HSE run on SrNb2O6 (space group C2/m) finished: calculated band-gap energy = 5.2 eV [experiment: SrNb2O6 (P21/c): band gap 4.18 eV (powder, UV-vis diffuse reflectance absorption edge)]
r²SCAN+U run on CaMn2O2(PO4)2 (space group #70) finished: mh* (∥ b) = 0.89 m_0, hole effective mass along the c axis = 1.4 m_0, a-axis hole mass mh,a = 2.8 m_0
r²SCAN shifted to the HSE06 gap run on Pb3V2O8 (space group #14) finished: optical absorption edge at 1 μm⁻¹ (direct transitions only) = 4.18 eV, calculated offset of the absorption onset above the band gap = 0.03 eV, optical absorption edge at 10 μm⁻¹ (direct transitions only) = 4.31 eV, coefficient of direct absorption for 589 nm light = 0.00 per μm, maximum theoretical PV efficiency for a 0.5-micrometer-thick absorber (direct absorption only) = 0.0 %
r²SCAN run on Na2CaPbF8 (space group #47) finished: electron density-of-states effective mass = 1.1 m_0, effective density of states in the conduction band at 300 K = 3e+19 per cm³, mh = 2.6 m_0, hole DOS effective mass = 7.7 m_0, effective valence band density of states (300 K) = 5.4e+20 per cm³, energy offset between the first and second valence bands = 0.46 eV
r²SCAN run on RbHoP4O12 (space group #14) finished: electron density-of-states effective mass = 0.53 m_0, effective density of states in the conduction band at 300 K = 9.6e+18 per cm³, energy distance from the lowest conduction band to the next = 0.80 eV, mh = 34 m_0, hole DOS effective mass = 19 m_0, effective valence band density of states (300 K) = 2.1e+21 per cm³
r²SCAN run on Hf4GaSi (space group #124) finished: atomic volume = 19 Å³/atom
r²SCAN run on Pt5Ga2Al (space group #55) finished: principal component of the electric field gradient at the gallium site = 4.53 ×10²¹ V/m², quadrupole asymmetry parameter for gallium = 0.23, modulus of the gallium nuclear quadrupole coupling e²Qq/h = 18.7 MHz, highest Ga NQR frequency = 9.45 MHz, principal component of the electric field gradient at the aluminum site = -2.17 ×10²¹ V/m², quadrupole asymmetry parameter for aluminum = 0.88
r²SCAN+U+rVV10 run on Cs2MnCl4 (space group #11) finished: formation enthalpy = -2.0 eV atom⁻¹ [experiment: Cs2MnCl4 (phase not stated): formation enthalpy -333.8 kcal/mol (298 K, solution calorimetry)]
HSE run on Fr6I2Cl3 (space group #12) finished: calculated band-gap energy = 0.0 eV
r²SCAN+U+rVV10 run on RbSrTiBr6 (space group #9) finished: hull distance = 43 meV/atom, crystallographic density Dx = 4.11 g/cm^3
r²SCAN run on YMg11Ag (space group C2/m) finished: R at λ = 450 nm = 78 %, R at λ = 550 nm = 76 %, R at λ = 633 nm = 74 %, R at λ = 650 nm = 73 %
r²SCAN shifted to the HSE06 gap + SOC run on Rb4ZnBi2 (space group #166) finished: static index of refraction (electronic only) = 2.52, high-frequency dielectric constant = 6.37, refractive index at 589 nm = 2.93, static electronic birefringence = 0.637, birefringence value (Δn) at λ = 589 nm = 0.906, optical absorption edge at 1 μm⁻¹ (direct transitions only) = 1.26 eV
r²SCAN+rVV10 run on SmCuPCl (space group #166) finished: electron effective mass = 0.68 m_0
r²SCAN run on SrAlH4I (space group #12) finished: atomic volume = 18 Å³/atom
r²SCAN run on Ta6V7 (space group #166) finished: bulk modulus B = 208 GPa
r²SCAN+U run on Sr2EuSbBr3 (space group #123) finished: mean Eu spin moment together with the spin it induces in its surroundings = 6.98 Bohr magnetons
r²SCAN+rVV10 run on La3SeS2 (space group #71) finished: ωp = 5.29 eV, Fermi velocity vF (rms) = 6.79 ×10⁵ m/s, λ × ρ0 = 12.7 ×10⁻¹⁶ Ω m², lowest Drude plasma frequency = 4.93 eV, highest plasma frequency ωp in any direction = 5.62 eV, figure of merit ρλ along the optimal transport axis = 11.6 ×10⁻¹⁶ Ω m²
r²SCAN run on Ba3Sn8Bi (space group #156) finished: width of the hyperbolic region = 0.00 eV, average imaginary part of the interband relative permittivity (800–2500 nm) = 52
r²SCAN run on Sc6As2P3Te (space group #12) finished: avg. Bader charge (Sc) = 1.68 e, avg. Bader charge (As) = -1.69 e, avg. Bader charge (P) = -1.81 e, avg. Bader charge (Te) = -1.26 e
r²SCAN shifted to the HSE06 gap run on RbIF4 (space group #15) finished: static index of refraction (electronic only) = 1.61, high-frequency dielectric constant = 2.60, refractive index at 589 nm = 1.64, static electronic birefringence = 0.126, birefringence value (Δn) at λ = 589 nm = 0.135, Abbe number Vd = 35
r²SCAN run on K2BaCd2H8 (space group #166) finished: energy offset between the first and second valence bands = 0.25 eV
r²SCAN run on Pd5Pt6Sb (space group #71) finished: N_4d(EF) of Pd in states/(eV·Pd atom) = 1.14, N_5d(EF) of Pt in states/(eV·Pt atom) = 1.26, N_5s(EF) of Sb in states/(eV·Sb atom) = 0.19, N_5p(EF) of Sb in states/(eV·Sb atom) = 0.19
r²SCAN run on Na2RhO2F (space group P-3m1) finished: r2SCAN band gap without spin-orbit coupling = 1.82 eV
r²SCAN run on Ti3PdC (space group #140) finished: average imaginary part of the interband relative permittivity (800–2500 nm) = 30
r²SCAN run on Ba3Pt7B2 (space group R-3m) finished: avg. Bader charge (Ba) = 1.26 e, avg. Bader charge (Pt) = -0.62 e, avg. Bader charge (B) = 0.30 e
r²SCAN run on RbZnP3O9 (space group #155) finished: Rb 4p orbital occupancy per atom = 6.0, centre of gravity of the occupied Rb 4p states with respect to the top of the valence band = -8.16 eV, Zn 3d orbital occupancy per atom = 10, centre of gravity of the occupied Zn 3d states with respect to the top of the valence band = -2.94 eV, P 3p orbital occupancy per atom = 1.1, centre of gravity of the occupied P 3p states with respect to the top of the valence band = -5.56 eV
r²SCAN+U shifted to the HSE06 gap run on MgTi3O6 (space group #148) finished: optical absorption edge at 10 μm⁻¹ (direct transitions only) = 1.78 eV
r²SCAN+rVV10 run on FrAmS2 (space group #166) finished: atomic volume = 31 Å³/atom
r²SCAN run on ScMgPd (space group P-62m) finished: DOS at the Fermi level = 0.83 per eV per atom
r²SCAN run on Y2Mg2Fe (space group I4/mmm) finished: total magnetic moment per atom = 0.0 Bohr magnetons per atom
r²SCAN run on Y5Zn2Sn (space group #140) finished: maximum ρλ over the transport axes = 63.9 ×10⁻¹⁶ Ω m²
r²SCAN run on Hf6RuAl2 (space group #189) finished: first-neighbor distance r(Hf–Ru) = 2.65 Å, first-neighbor distance r(Hf–Al) = 2.94 Å